Simulation summary

rhombohedral Sc3Al2N5 (R-3m), substitutional O impurity at the N site (next to 3 Al and 3 Sc), 6.67% O | PBE | a-axis lattice constant 3.073 Å | c-axis length 37.78 Å | mean distance between the dopant and its 6 nearest neighbours 2.232 Å | per-atom volume change ΔV/V0 -0.145 %
C15 TaV2 (Fd-3m) | PBEsol | a-axis lattice constant 7.052 Å; vs experiment: a = 7.16 Å (MgCu2 type, neutron diffraction)
tetragonal CuSe (cupric selenide) (P4/nmm) | PBE+D3(BJ) | a-axis lattice constant 3.709 Å | c-axis length 5.238 Å | mass density 6.568 g cm⁻³ | avg. NN distance rNN 2.425 Å | average layer spacing d_avg 5.238 Å; vs experiment: CuSe (klockmannite, P63/mmc): density 5.99 g/cm³ (natural mineral)
monoclinic Hf6ZrTiC2N6 (Pm) | PBE | a-axis lattice constant 5.586 Å | lattice constant b 3.222 Å | c-axis length 10.65 Å
zinc-blende TlBi | PBE | a-axis lattice constant 6.992 Å | mass density 8.033 g cm⁻³ | avg. NN distance rNN 3.028 Å | shortest interatomic distance 3.028 Å
trigonal CdAl2HfO6 (P-3m1) | PBE | a-axis lattice constant 3.405 Å | c-axis length 11.45 Å
trigonal TiSSe (P3m1), substitutional Cl impurity at the Se site, 1 in 9 | PBE+D3(BJ) | a-axis lattice constant 3.414 Å | c-axis length 5.750 Å | mean distance between the dopant and its 3 nearest neighbours 2.533 Å | per-atom volume change ΔV/V0 0.132 %
Co2GeSi (P21) | LDA | a-axis lattice constant 4.445 Å | lattice constant b 4.446 Å | c-axis length 4.456 Å | mass density 8.244 g cm⁻³ | avg. NN distance rNN 2.306 Å | conventional unit-cell parameter β 90.52 deg
FeB-type titanium monosilicide | PBEsol | a-axis lattice constant 6.461 Å | lattice constant b 3.625 Å | c-axis length 4.968 Å | mass density 4.336 g cm⁻³ | avg. NN distance rNN 2.470 Å | shortest interatomic distance 2.394 Å; vs experiment: a = 6.55, b = 3.64, c = 4.99 Å (published cell of synthetic TiSi, on the paper's own axes), density 4.21 g/cm³ (X-ray)
tetragonal tin(II) oxide, substitutional N impurity at the O site, 25% N | r2SCAN+D3(BJ) | a-axis lattice constant 3.782 Å | c-axis length 4.666 Å | mean distance between the dopant and its 4 nearest neighbours 2.149 Å | per-atom volume change ΔV/V0 -3.203 %
zinc-blende AlP (F-43m), S substituting for P, 1 in 16 | PBEsol | a-axis lattice constant 5.460 Å | mean distance between the dopant and its 4 nearest neighbours 2.435 Å | per-atom volume change ΔV/V0 -0.583 %
monoclinic In3GaAs2Sb2 (Pm), substitutional Sn impurity at the Sb site (4-fold site), 25% Sn | r2SCAN | a-axis lattice constant 6.278 Å | lattice constant b 5.624 Å | c-axis length 6.325 Å | mean distance between the dopant and its 4 nearest neighbours 2.889 Å | per-atom volume change ΔV/V0 -0.312 %